Q: What does DFT (PBE) give for NiAs-type NiSb ((0001) plane strained biaxially by +2%)?
A: The density of states within about 0.2 eV of the Fermi level is 0.611 states/eV per atom, the mean Fermi velocity is 5.505 10⁵ m/s, the energy relative to the unstrained cell is 8.698 meV/atom and the mean in-plane stress, positive in tension is 3.558 GPa.

Task: estimate the r2SCAN meta-GGA result for ScHf2TaO8 (I-4).
Answer: energy of formation -3.7 eV per atom

Q: What does DFT (PBEsol) give for IrNiRu₂ (Pmm2) (uniaxially strained by +1.5% along [100])?
A: The density of states within about 0.2 eV of the Fermi level is 1.158 states/eV per atom, the mean Fermi velocity is 3.154 10⁵ m/s, the energy relative to the unstrained cell is 3.459 meV/atom and the uniaxial stress, positive in tension is 5.742 GPa.

Q: What does PET-OMat-S (machine-learned potential) give for MnS₂Zn (Cm)?
A: The energy of formation is -0.7 eV per atom.

Q: What does Stillinger-Weber (force field) give for CdHgTe₃Zn (P3m1)?
A: The bulk modulus is 47 GPa.

Task: estimate the PET-OMat-S (machine-learned potential) result for As₆Ga₇Sb (I-4m2) ((001) plane strained biaxially by -1.6%).
Answer: energy relative to the unstrained cell 3.890 meV/atom and mean in-plane stress, positive in tension -1.604 GPa

Task: estimate the HSE06@PBE result for γ-Ge₃N₄ (uniaxially strained by -1.5% along [001]).
Answer: theoretical band gap 3.2 eV

Experimentally, unstrained Ge (diamond, Fd-3m) has a highest zone-centre phonon of 300.6 cm⁻¹ (Raman).
Q: What does r2SCAN meta-GGA give for 4H-Ge (P6₃/mmc) (+1.8% shear, axes [1-100] and [11-20]) (remark: without LO-TO splitting)?
A: The top optical phonon is 301 cm⁻¹.

Q: What does DFT-LDA give for AgCl₆Cu₅ (P3m1) (uniaxially strained by -1.5% along [11-20])?
A: The mean transverse strain is 0.611 %.

Task: estimate the PW91 result for MnSe (P6₃/mmc).
Answer: net moment 0.0 μB per atom

Q: What does HSE06 hybrid DFT give for a two-dimensional structure of As₂S₂Se (biaxial in-plane strain ε = +1%)?
A: The theoretical smallest direct gap is 3.223 eV.

Task: estimate the DFT-LDA result for CoNi2Pd (P2/m).
Answer: net moment 0.8 μB per atom

Task: estimate the r2SCAN meta-GGA result for CGeSn₂ (Cm).
Answer: energy of formation 0.6 eV per atom

Task: estimate the DFT (PBEsol) result for AlAs₂In₅P₄ (Cm) ((001) plane strained biaxially by +1%).
Answer: theoretical smallest direct gap 0.389 eV

Q: What does rVV10 give for SnZnO2 (P4mm)?
A: The elastic constant C11 is 92.99 GPa, the elastic constant C12 is 86.74 GPa, the elastic constant C13 is 13.77 GPa, the elastic constant C33 is 22.16 GPa and the elastic constant C44 is -3.33 GPa.

Q: What does PBE+U give for Gd₂Ir₃Zr₃ (P6₃/mcm)?
A: The lattice constant a is 8.122 Å and the lattice constant c is 5.944 Å.

Task: estimate the r2SCAN meta-GGA result for a sheet of CuTeMoO6.
Answer: electron affinity 7.1 eV

Q: What does PBE+D3(BJ) give for ordered W₀.₂₅Mo₀.₇₅Se₂ (Imm2) (biaxially strained by +1.6% in the (010) plane, cell otherwise fixed)?
A: The hole mass (harmonic mean over directions) is 0.831 m_e, the energy relative to the unstrained cell is 6.661 meV/atom and the mean in-plane stress, positive in tension is 3.423 GPa.

Task: estimate the DFT (PBE) result for NbTe₄W (P-6m2).
Answer: density of states within about 0.2 eV of the Fermi level 0.570 states/eV per atom

Task: estimate the MS2 result for CoPW₄ (P4/mcc).
Answer: theoretical band gap 0.0 eV

Q: What does SevenNet-0 (machine-learned potential) give for HfLaNO₂ (Pmma)?
A: The volume is 14 Å³ per atom.

Q: What does r2SCAN meta-GGA give for HfO₄W (Pmn2₁) (biaxially strained by +2.4% in the (001) plane, cell otherwise fixed)?
A: The density of states within about 0.4 eV of the Fermi level is 0.406 states/eV per atom.

Q: What does DFT (PBE) give for Zr2NTe (Pmm2) (+1.5% biaxial strain in the (100) plane)?
A: The lattice constant a is 3.268 Å, the lattice constant b is 3.485 Å, the lattice constant c is 6.654 Å, the density is 7.101 g/cm³, the mean distance to the nearest neighbour is 2.542 Å and the shortest distance from Zr to its first shell of neighbours is 2.371 Å.

Q: What does DFT (PBEsol) give for Rb2K2PCl (R-3m) (remark: doubtful)?
A: The density of states within about 0.2 eV of the Fermi level is 0.202 states/eV per atom.

Task: estimate the PET-OMat-S (machine-learned potential) result for Au₄Y₃ (R-3).
Answer: energy of formation -0.9 eV per atom

As measured, unstrained O3SrZr (Pnma) has a volume of 13.79 Å³/atom (diffraction).
Q: What does DFT (PBE) give for tetragonal O₃SrZr (I4/mcm) (uniaxially strained by +1.6% along [001])?
A: The volume is 14 Å³ per atom.

Task: estimate the DFT (PBEsol) result for AlInN₃Sc (Cm) ((001) plane strained biaxially by -2.4%).
Answer: theoretical smallest direct gap 1.707 eV

Task: estimate the r2SCAN meta-GGA result for Ge₂N₈Si₃Sn (Pm) (under 10 GPa).
Answer: lattice constant a 7.635 Å, lattice constant b 3.000 Å, lattice constant c 7.790 Å, density 4.835 g/cm³, mean distance to the nearest neighbour 1.755 Å and shortest distance from Si to its first shell of neighbours 1.706 Å

Task: estimate the r2SCAN+D3(BJ) result for Ge₁₁Si (P3m1).
Answer: hole mass (harmonic mean over directions) 0.077 m_e

Task: estimate the DFT (PBE) result for C₂MoSiTi₂ (P-6m2).
Answer: volume 12 Å³ per atom

Task: estimate the PET-MAD-S 1.6 (machine-learned potential) result for AuCuO₂Rb₆ (P-6m2) ((0001) plane strained biaxially by +1.2%).
Answer: energy relative to the unstrained cell 0.662 meV/atom and mean in-plane stress, positive in tension 0.243 GPa

As measured, GaAs0.25Sb0.75 (alloy, F-43m) has a band gap of 0.68 eV (polycrystal, 300 K, optical).
Task: estimate the RPBE result for Ga4Sb3As (Pmm2).
Answer: theoretical smallest direct gap 0.147 eV